{"compound": "HfPdAgZn", "space_group": "F-43m", "method": "HSE", "bulk modulus B [GPa]": 135}
{"compound": "Sn3P4", "space_group": "P-43m", "method": "LDA", "direction-averaged hole mass mh (harmonic mean) [m₀]": 0.364, "G_VRH [GPa]": 33.95, "modulus of elasticity (Hill average) [GPa]": 82.83, "elastic stiffness coefficient c11 [GPa]": 80.52, "elastic stiffness coefficient c12 [GPa]": 33.64}
{"compound": "Cs2PbCl2At2", "space_group": "I4/mmm", "method": "r²SCAN", "ε(0)": 11}
{"compound": "La2PtAl3", "space_group": "R-3m", "system": "at 1 GPa", "method": "HSEsol", "N(E) within ~0.2 eV of EF [states/eV per atom]": 0.426}
{"compound": "AuAsTe4", "space_group": "C2/m", "method": "GGA-PBEsol", "θD from elastic constants [K]": 191.2}
{"compound": "TiNbGaAl", "space_group": "Pmmm", "method": "HSE", "mean atomic volume [Å³ per atom]": 16}
{"compound": "V5Pt", "space_group": "Cmmm", "system": "on the lattice of Ta5Pt", "method": "GGA-PBEsol", "remark": "without LO-TO splitting", "highest-frequency Γ mode without LO–TO splitting [cm-1]": 183}
{"compound": "TaGe2", "space_group": "P6422", "system": "on the lattice of TaSi2", "method": "OFR2", "calculated electronic band gap [eV]": 0.0, "observed": "unstrained TaGe2 (C40, P6222): band gap = 0 eV (a metal, no gap)"}
{"compound": "BaNi3Li2", "space_group": "P6/mmm", "system": "on the lattice of BaNi3Zn2", "method": "GGA-PBEsol", "ab-plane ρ × λ [10⁻¹⁶ Ω m²]": 17.31, "c-axis resistivity–mean free path product [10⁻¹⁶ Ω m²]": 46.18}
{"compound": "Zr2PdSi2", "space_group": "Immm", "method": "HSE", "bulk modulus B [GPa]": 163}
{"compound": "TaSn", "space_group": "Cmmm", "method": "HSE", "N(E) within ~0.4 eV of EF [states/eV per atom]": 0.410}
{"compound": "AlB3P4", "space_group": "Cm", "system": "+0.8% biaxial strain in the (010) plane", "method": "GFN1-xTB (tight binding)", "calculated Eg^dir [eV]": 0.472}
{"compound": "HfSi5C6", "space_group": "R3", "system": "+3% biaxial strain in the (0001) plane", "method": "r²SCAN", "ε(0)": 14}
{"compound": "TaAl3", "space_group": "P4/mmm", "method": "PET-OMat-S (machine-learned potential)", "formation energy per atom [eV per atom]": -0.1, "observed": "TaAl3 (I4/mmm): formation enthalpy = -95.3 kJ/mol, or -0.247 eV/atom (298 K, Knudsen effusion mass spectrometry)"}
{"compound": "NaAuS2", "space_group": "P4/mbm", "method": "PBEsol+D3(BJ)", "mean atomic volume [Å³ per atom]": 20}
{"compound": "Ag2InAlS2Se2", "space_group": "C2", "method": "HSE", "remark": "without LO-TO splitting", "highest-frequency Γ mode without LO–TO splitting [cm-1]": 424}
{"compound": "AuAlI4", "space_group": "I-4", "method": "GGA-PBEsol", "G_VRH [GPa]": 6.12, "modulus of elasticity (Hill average) [GPa]": 15.03, "elastic stiffness coefficient c11 [GPa]": 13.89, "elastic stiffness coefficient c12 [GPa]": 3.67, "elastic stiffness coefficient c13 [GPa]": 8.36}
{"compound": "KLiCu2Br4", "space_group": "I222", "system": "-0.5% uniaxial strain along [010]", "method": "CHGNet 0.3.0 (machine-learned potential)", "E_strain [meV per atom]": 0.026, "applied uniaxial stress (σ > 0 for tension) [GPa]": -0.060}
{"compound": "BiFeO3", "space_group": "Pm", "method": "r²SCAN", "remark": "not the ground state", "largest single-site spin moment (m_max) [μ_B]": 3.853, "observed": "BiFeO3 (rhombohedrally distorted perovskite, R3c): ordered moment = 4.11 μB (single crystal, for Fe)"}
{"compound": "PtSBr2", "space_group": "P21/m", "system": "-2% biaxial strain in the (100) plane", "method": "HSE", "calculated electronic band gap [eV]": 2.1}
{"compound": "HgPd2Cu3", "space_group": "P-3m1", "method": "HSE", "remark": "doubtful: the cell and its end members may not have kept one structure", "PdCu–HgCu mixing energy (Pm-3m endmembers as reference) [meV per atom]": -54.90}
{"compound": "Mn3Pt", "space_group": "R-3m", "method": "HSE", "N(E) within ~0.4 eV of EF [states/eV per atom]": 0.321, "spin polarisation of the electronic states near the Fermi level [%]": -23.29, "largest single-site spin moment (m_max) [μ_B]": 3.828, "observed": "Mn3Pt (Pm-3m): ordered moment = 3 μB (for Mn, 77 K, neutron powder diffraction)"}
{"compound": "Cs4Br3I", "space_group": "Cmmm", "method": "r2SCAN+D3(BJ)-ATM", "calculated electronic band gap [eV]": 4.6}
{"compound": "CaNiGa2", "space_group": "Cmcm", "system": "on the lattice of CaZnGa2", "method": "r²SCAN", "N(E) within ~0.2 eV of EF [states/eV per atom]": 0.502}